We ran PBEsol on TeMoO6 (P4/mbm, No. 127) (remark: doubtful: the gap is so narrow that the bands may be inverted) and found that its electron effective mass is 0.18 m0.
We ran PBE+D3(BJ) on GeSSe (P-3m1) and found that its volume per atom is 20.8 Å³/atom.
When ordered Si0.5Ge0.5 (P3m1, No. 156) is calculated with PBEsol, the a-axis length is 3.911 Å, the unit-cell parameter c is 12.82 Å, the ρ is 3.939 g cm⁻³, the average nearest-neighbor distance ⟨dNN⟩ is 2.381 Å and the minimum Si–neighbor distance d_min is 2.346 Å.
We ran PW91 on HgSO4 (Pmn21, No. 31) (remark: doubtful) and found that its hole eff. mass (directional harmonic avg.) is 1.500 m0.
When Pb2TiNbO6 (P4/mmm) is calculated with PBEsol, the longitudinal sound velocity vl (polycrystalline) is 5.875 km/s, the polycrystalline transverse sound velocity is 3.030 km/s and the θD from the mean sound velocity is 433.6 K.
We ran SevenNet-l3i5 (machine-learned potential) on Pb2RuO4 (I4/mmm, No. 139) and found that its volume per atom is 14.5 Å³/atom.
We ran PBE on SnGe2S3 (Cm, No. 8) and found that its first-shell ⟨d⟩ at the S site is 2.866 Å.
We ran PBE on cubic CaVO3 (at 12 GPa) and found that its volume per atom is 10.4 Å³/atom.
When InGaAlAs3 (P3m1, No. 156) is calculated with rSCAN, the electron effective mass is 0.06 m0.
Measurements on Co (cubic close-packed (fcc), nanocrystalline, Fm-3m) find an ordered moment of 1.8 μB (film, 21.6 nm, for Co, 300 K, SQUID magnetometry). We ran PBEsol on fcc Co (AFM stacking of FM (001) layers) and found that its near-Fermi-level density of states (DOS, window half-width ≈ 0.4 eV) is 2.126 states/eV per atom and its largest local magnetic moment (spin contribution) is 0.001 Bohr magnetons.
When Pt2InSb (P21/m, No. 11) is calculated with PBE, the mean distance d_avg of the 7 nearest atoms from the Pt site is 2.812 Å.
We ran LDA on Co2Cu (I4/mcm, No. 140) and found that its near-Fermi-level density of states (DOS, window half-width ≈ 0.2 eV) is 1.241 states/eV per atom, its spin polarization around the Fermi energy is -72.01 % and its largest local magnetic moment (spin contribution) is 1.609 Bohr magnetons.